{"compound": "cubic HfFe5", "space_group": "F-43m, #216", "method": "HSE06", "N(E) within ~0.4 eV of EF [states/eV per atom]": 0.231, "spin polarization near EF [%]": 24.62, "largest single-site spin moment (m_max) [μ_B]": 3.146}
{"compound": "cubic cobalt phosphoselenide (CoPSe)", "space_group": "P213, #198", "system": "(001) surface plane, 8.3 Å thick film", "method": "HSE06", "valence band maximum below the vacuum level [eV]": 5.57}
{"compound": "SrPtWO6", "space_group": "P312", "method": "HISS", "calculated width of the largest electronic gap close to EF [eV]": 4.278, "calculated E_gap (HOMO-LUMO) [eV]": 4.278}
{"compound": "AgBrCl", "space_group": "Cm", "system": "sheet, 4 layers", "method": "r²SCAN+D3(BJ)", "N(E) within ~0.2 eV of EF [states/eV per atom]": 0.716}
{"compound": "monoclinic Pd2NiTe4", "space_group": "C2/m, #12", "method": "r²SCAN", "atomic volume [Å^3/atom]": 22.3}
{"compound": "(10-10) rhombohedral Mg4Au3In surface", "space_group": "R-3m, #166", "system": "4.1 Å thick film", "method": "r²SCAN", "average nearest-neighbour interatomic distance [Å]": 2.730, "slab thickness between the outermost nuclei [Å]": 3.610, "closest atom–atom distance [Å]": 2.628}
{"compound": "In4AlP2Sb3", "space_group": "C2", "system": "(100) surface, 4.9 Å film", "method": "HSE06", "remark": "doubtful: the run may have ended in a false, metastable or unconverged electronic or spin state", "calculated band gap [eV]": 0.32}
{"compound": "calcite LuBO3", "space_group": "R-3c", "method": "HSE06+BSE", "remark": "doubtful", "ground-state direct-exciton binding energy [eV]": 1.275, "energy of the first bright exciton [eV]": 6.149, "refractive index at 589 nm including excitonic effects": 1.882}
{"compound": "VNi2Ge", "system": "thin film exposing the (010) face, thickness: approx. 8 Å, indexing: ordered cell, substitution: Pd for outermost Ni", "method": "PBEsol", "N(E) within ~0.2 eV of EF [states/eV per atom]": 0.764}
{"compound": "MgLa2YO", "space_group": "P4/mmm", "system": "neutral Y-on-Mg antisite, 40-atom cell", "method": "r²SCAN", "mean outward displacement of first-shell atoms from the defect site [Å]": 0.004, "greatest distance moved by any host atom [Å]": 0.039}
{"compound": "GeTe", "space_group": "P3m1", "system": "sheet, 3 layers", "method": "MS0", "calculated band gap [eV]": 0.44, "measured": "bulk GeTe (distorted rock salt, R3m): band gap 0.6 eV"}
{"compound": "trigonal Zr3RuZn2", "space_group": "P-3m1, #164", "system": "neutral boron interstitial defect (B_i), 36-atom supercell, referenced to the pure elements", "method": "PBEsol", "remark": "doubtful", "formation enthalpy [eV]": 0.01}
{"compound": "rhombohedral Au3In3Sb", "space_group": "R-3, #148", "system": "lead substituting for indium (PbIn), site fraction 1/12", "method": "r²SCAN", "N(E) within ~0.4 eV of EF [states/eV per atom]": 0.351}
{"compound": "Tl4NiPtBr8", "space_group": "I4/mmm", "method": "HSE06", "atomic volume [Å^3/atom]": 35.9}
{"compound": "orthorhombic Rh2AgZn3", "space_group": "Cmmm, #65", "method": "r²SCAN", "cell parameter a [Å]": 4.227, "unit cell dimension b [Å]": 12.73, "lattice parameter c [Å]": 3.096, "calculated density [g/cm³]": 10.16, "average nearest-neighbour interatomic distance [Å]": 2.579, "closest atom–atom distance [Å]": 2.561}
{"compound": "(100) monoclinic BaInGa2Ge surface", "space_group": "C2, #5", "system": "9.7 Å thick film", "method": "mBEEF", "work function φ [eV]": 3.71}
{"compound": "In2Sn3S7", "space_group": "P21/m", "system": "neutral Sn vacancy (site 1 of 3), 48-atom cell", "method": "HISS", "calculated E_gap (HOMO-LUMO) [eV]": 0.710}
{"compound": "(11-20) rhombohedral In5NP3As surface", "space_group": "R3m, #160", "system": "6.1 Å thick film", "method": "HSE06", "calculated minimum direct energy gap [eV]": 1.498}
{"compound": "hexagonal Ta2WMoSe8", "space_group": "P-6m2, #187", "system": "antimony substituting for selenium (SbSe) (site 2 of 4), site fraction 1/32", "method": "rVV10", "energy of substitution [eV]": 1.97}
{"compound": "monoclinic Cd2HgO3", "space_group": "Cm, #8", "method": "PBEsol0", "calculated width of the largest electronic gap close to EF [eV]": 0.879, "calculated E_gap (HOMO-LUMO) [eV]": 0.879}
{"compound": "orthorhombic BaMnRhAsP", "space_group": "C2221, #20", "method": "PBEsol+DMFT", "maximum dynamically screened moment of a d shell in the paramagnetic state [μ_B]": 0.942, "highest instantaneous on-site magnetic moment of the d electrons [μ_B]": 2.229, "quasiparticle mass enhancement factor m*/mb": 1.772}
{"compound": "triclinic InGa2As3", "space_group": "P1, #1", "system": "lead substituting for indium (PbIn), site fraction 1/6", "method": "r²SCAN", "calculated width of the largest electronic gap close to EF [eV]": 0.272, "calculated E_gap (HOMO-LUMO) [eV]": 0.000}
{"compound": "Ta6Co7", "space_group": "R-3m", "method": "r²SCAN", "atomic volume [Å^3/atom]": 13.4}
{"compound": "triclinic silver ditungstate (Ag2W2O7)", "space_group": "P-1, #2", "system": "cobalt substituting for silver (CoAg) (site 1 of 2), site fraction 1/8", "method": "r²SCAN", "cell parameter a [Å]": 6.052, "unit cell dimension b [Å]": 7.008, "lattice parameter c [Å]": 7.509, "⟨dNN⟩ (dopant site, 3-fold coordination) [Å]": 2.005, "change in average atomic volume [%]": -1.809}
{"compound": "(110) cubic ZrCu2Zn surface", "space_group": "Fm-3m, #225", "system": "10.8 Å thick film", "method": "MS1", "work function φ [eV]": 3.91}
{"compound": "(010) orthorhombic Ti3Ru3Ni2Al2 surface", "space_group": "Amm2, #38", "system": "6.2 Å thick film", "method": "r²SCAN", "average nearest-neighbour interatomic distance [Å]": 2.530, "slab thickness between the outermost nuclei [Å]": 4.365, "closest atom–atom distance [Å]": 2.422}
{"compound": "monoclinic RhSbS3", "space_group": "P21/m, #11", "system": "2D sheet, 2 layers thick", "method": "HSE06+D3(BJ)", "calculated band gap [eV]": 0.88}
{"compound": "triclinic Al3PAsSb", "space_group": "P1, #1", "system": "neutral phosphorus vacancy (VP) (site 1 of 2), 48-atom supercell, referenced to the pure elements", "method": "r²SCAN", "formation enthalpy [eV]": 4.37}
{"compound": "monoclinic Ta3WCu4Al4", "space_group": "Cm, #8", "method": "OFR2", "N(E) within ~0.4 eV of EF [states/eV per atom]": 0.419}
{"compound": "trigonal RbPbSbCl6", "space_group": "P312, #149", "system": "neutral antisite lead on the chlorine sublattice (PbCl), cell size N_atoms = 27", "method": "HSE06", "calculated E_gap (HOMO-LUMO) [eV]": 1.573, "cell spin magnetic moment [μ_B]": 1, "largest single-site spin moment (m_max) [μ_B]": 0.491}
{"compound": "cadmium tin phosphide chalcopyrite", "system": "lead substituting for cadmium (PbCd), site fraction 1/8", "method": "HSE06", "calculated E_gap (HOMO-LUMO) [eV]": 0.000}
{"compound": "tetragonal LiUN2", "space_group": "I41/amd, #141", "system": "yttrium substituting for uranium (YU), 12.5% Y doping", "method": "r²SCAN", "N(E) within ~0.4 eV of EF [states/eV per atom]": 0.244, "spin polarization near EF [%]": 92.40, "cell spin magnetic moment [μ_B]": 5, "largest single-site spin moment (m_max) [μ_B]": 0.760}